{"compound": "ThCu5Sb", "space_group": "P21/m, no. 11", "method": "r2SCAN meta-GGA", "atomic volume [Å3/atom]": 16.6}
{"compound": "CsAgBr2", "space_group": "P-4m2, no. 115", "method": "r²SCAN+rVV10", "atomic volume [Å3/atom]": 34.0, "observed": "CsAgBr2 (Cmcm): volume 33.86 Å³/atom (diffraction)"}
{"compound": "Au2Bi", "space_group": "Fd-3m", "method": "DFT (PBEsol)", "atomic volume [Å3/atom]": 20.9, "observed": "volume 20.87 Å³/atom (diffraction)"}
{"compound": "hexagonal Ce2O3", "method": "r2SCAN meta-GGA", "atomic volume [Å3/atom]": 15.8, "observed": "Ce2O3 (P321): volume 15.80 Å³/atom (diffraction)"}
{"compound": "alpha-YSF", "space_group": "P4/nmm, no. 129", "method": "r2SCAN meta-GGA", "atomic volume [Å3/atom]": 16.2, "observed": "YSF (P63/mmc): volume 19.88 Å³/atom (diffraction)"}
{"compound": "Hf2IrAl3", "space_group": "R-3m, no. 166", "method": "r2SCAN meta-GGA", "atomic volume [Å3/atom]": 16.6}
{"compound": "CsYZn2Se4", "space_group": "P-3m1, no. 164", "system": "NM calculation", "method": "r²SCAN+rVV10", "atomic volume [Å3/atom]": 27.1}
{"compound": "MgPt", "space_group": "Fm-3m, no. 225", "method": "r²SCAN+rVV10", "atomic volume [Å3/atom]": 18.0}
{"compound": "CeRe2", "space_group": "Fd-3m, no. 227", "method": "DFT (PBE)", "atomic volume [Å3/atom]": 19.1}
{"compound": "MgPdF6", "space_group": "R-3, no. 148", "method": "r2SCAN meta-GGA", "atomic volume [Å3/atom]": 12.0, "observed": "volume 12.06 Å³/atom (diffraction)"}
{"compound": "KCuZnS2", "space_group": "I-4m2, no. 119", "method": "r2SCAN meta-GGA", "atomic volume [Å3/atom]": 20.0}
{"compound": "LaSeF", "space_group": "P63/mmc", "method": "r2SCAN meta-GGA", "atomic volume [Å3/atom]": 21.2}